{"compound": "CsMnCl4", "space_group": "Cmcm", "method": "r²SCAN+U+rVV10", "remark": "the magnetic order is undecided", "maximum on-site magnetic moment [Bohr magnetons]": 3.85, "magnetisation μ_0M [T]": 0.26, "Fermi-level spin polarization magnitude [%]": 100, "E(lowest non-FM order) − E(FM) [meV per magnetic atom]": 3.5}
{"compound": "ZrNiI6", "space_group": "R3", "method": "r²SCAN+rVV10", "theoretical density [g cm⁻³]": 5.26, "decomposition energy (negative if stable) [meV per atom]": 12, "cohesive energy (E_coh) [eV per atom]": 3.23}
{"compound": "AlEuLaO4", "space_group": "I4mm", "method": "r2SCAN meta-GGA", "shear modulus μ [GPa]": 90, "Young's modulus E [GPa]": 229}
{"compound": "Ti2ScNaO6", "space_group": "R-3", "method": "HSE06 hybrid DFT", "theoretical bandgap [eV]": 5.19}
{"compound": "FeNi2Ge", "space_group": "Fm-3m", "method": "r2SCAN meta-GGA", "maximum on-site magnetic moment [Bohr magnetons]": 3.04, "magnetisation μ_0M [T]": 0.00, "Fermi-level spin polarization magnitude [%]": 0.0, "E(lowest non-FM order) − E(FM) [meV per magnetic atom]": -5}
{"compound": "Al5S2Cl", "space_group": "P3m1", "method": "r²SCAN+rVV10", "enthalpy of formation [eV per atom]": -0.45}
{"compound": "NbBO4", "space_group": "I41/amd", "method": "DFT (PBE)", "average volume per atom [Å³/atom]": 9.1, "measured": "volume = 8.81 Å³/atom (diffraction)"}
{"compound": "FeBaK3O3", "space_group": "Cmcm", "method": "r2SCAN meta-GGA", "enthalpy of formation [eV per atom]": -1.61}
{"compound": "LaFeNi3Cu", "space_group": "P-6m2", "method": "r2SCAN meta-GGA", "average volume per atom [Å³/atom]": 14.7}
{"compound": "Pb3NaSe4", "space_group": "Pm-3m", "method": "r2SCAN meta-GGA", "theoretical density [g cm⁻³]": 7.23, "decomposition energy (negative if stable) [meV per atom]": 38, "cohesive energy (E_coh) [eV per atom]": 3.17, "electronic density of states at the Fermi level N(E_F) [per eV per atom]": 0.53}
{"compound": "Na2MnVO4", "space_group": "Pc", "method": "DFT (PBE)", "theoretical density [g cm⁻³]": 3.13, "decomposition energy (negative if stable) [meV per atom]": 98, "cohesive energy (E_coh) [eV per atom]": 4.89, "electronic density of states at the Fermi level N(E_F) [per eV per atom]": 0.35}
{"compound": "Ti5As3", "space_group": "P63/mcm", "method": "DFT (PBE)", "enthalpy of formation [eV per atom]": -0.87}